Calculated properties

According to PET-OMat-S (machine-learned potential), BaMn2As2 (barium manganese arsenide) (space group I4/mmm) (remark: not the ground state) has an average volume per atom of 20.2 Å³/atom. At the rigid-ion Morse (force field) level, ordered ZrGe0.5Si0.5O4 (space group Cmm2) shows an average volume per atom of 10.8 Å³/atom. At the MACE-MPA-0+D3(BJ) (machine-learned potential) level, Ga4Al2P3Sb3 (space group Pmm2) shows an average volume per atom of 24.0 Å³/atom. At the GGA-PBEsol level, Ti2ScBiO6 (space group R3) shows an average volume per atom of 11.4 Å³/atom. According to GGA-PBEsol, Ta2NbWC4 (space group P-6m2) (-2% biaxial strain in the (0001) plane) has an average volume per atom of 10.7 Å³/atom. According to r2SCAN meta-GGA, Nb (niobium) (space group Im-3m) has an average volume per atom of 18.1 Å³/atom. In experiments on it, the volume is 18.07 Å³/atom (diffraction). According to GGA-PBEsol, Mg6As3Bi (space group R-3m) (+1.5% biaxial strain in the (0001) plane) has an average volume per atom of 25.0 Å³/atom. At the GGA-PBE level, rock salt calcium telluride (space group Fm-3m) shows an average volume per atom of 32.7 Å³/atom. As measured, CaTe (Fm-3m) has a volume of 31.93 Å³/atom (diffraction).